Simulation summary

compound  space group  system  functional  remark  result  measured
ordered Hf0.125Ti0.875N  P2/m  -  LDA  -  atomic volume 9.4 A^3/atom  -
CoPdNi2  I-4m2  -  EAM (force field)  -  atomic volume 12.1 A^3/atom  -
ZrGeO4  P-4m2  -  PBE  -  average electron effective mass 0.26 m0  -
HfWO5  Pmn21  -  r2SCAN  -  atomic volume 14.2 A^3/atom  -
RbInZr2O6  I-42m  -  LDA  -  average electron effective mass 0.45 m0  -
LaYAu2Bi4  P4mm  +2% uniaxial strain along [100], other dimensions held  PBEsol  -  density of states N(E) averaged over approximately E_F ± 0.2 eV 0.425 states/eV per atom; strain energy 2.875 meV per atom; tension-positive uniaxial stress 1.787 GPa  -
chalcopyrite CuGaSe2  I-42d  +1.5% biaxial strain in the (001) plane  r2SCAN+D4  without LO-TO splitting  highest-frequency Γ mode without LO–TO splitting 243 cm⁻¹  unstrained CuGaSe2 (chalcopyrite, I-42d): highest zone-centre phonon = 273 cm⁻¹ (single crystal, E mode, Raman)
Lu2O3  P-4m2  -  LDA+U  -  theoretical minimum direct band gap 1.093 eV  Lu2O3 (Ia-3): band gap = 5.5 eV (optical edge)
h-BN  P63/mmc  -1% biaxial strain in the (0001) plane  rev-vdW-DF2  -  strain energy 6.293 meV per atom; ⟨σ_∥⟩ (tension positive) -11.29 GPa  -
Ti4Ga2CN  P-3m1  -  SevenNet-0 (machine-learned potential)  -  min. optical phonon freq. at Γ (imag. as negative) 70.60 cm⁻¹  -
Zr2Fe3Ga  P63/mmc  -  r2SCAN  -  total magnetic moment per atom 0.65 μB/atom  -
Ga3Sc2Sb5  Imm2  -  PBEsol  -  average electron effective mass 0.48 m0  -